{"compound": "rock-salt ZnS", "space_group": "Fm-3m", "method": "PET-MAD-S 1.6 (machine-learned potential)", "atomic volume [A^3/atom]": 16.2, "observed": "ZnS (8-layer polytype, P63mc): volume = 19.71 Å³/atom (diffraction)"}
{"compound": "Cu2Se", "space_group": "Pn-3m", "method": "DFT-LDA", "atomic volume [A^3/atom]": 22.0, "observed": "Cu2Se (F-43m): volume = 16.60 Å³/atom (diffraction)"}
{"compound": "GaAlAsSb", "space_group": "P3m1", "system": "at 4 GPa", "method": "CHGNet 0.3.0 (machine-learned potential)", "atomic volume [A^3/atom]": 24.5}
{"compound": "AlCoIr2", "space_group": "P3m1, #156", "method": "GGA-PBEsol", "atomic volume [A^3/atom]": 13.1}
{"compound": "VSTe", "space_group": "P-3m1", "method": "DFT-LDA", "remark": "doubtful", "atomic volume [A^3/atom]": 19.9}
{"compound": "ZnMg3S3Se", "space_group": "Pm, #6", "method": "PET-MAD-S 1.6+D3(BJ) (machine-learned potential)", "atomic volume [A^3/atom]": 22.4}
{"compound": "Cu3CdO4", "space_group": "Pm, #6", "system": "at a pressure of 10 GPa", "method": "PET-OMat-S (machine-learned potential)", "atomic volume [A^3/atom]": 11.3}
{"compound": "ordered InP0.5As0.5", "space_group": "R3m, #160", "system": "-2.4% (11-20) biaxial strain", "method": "MACE-MPA-0 (machine-learned potential)", "atomic volume [A^3/atom]": 27.3}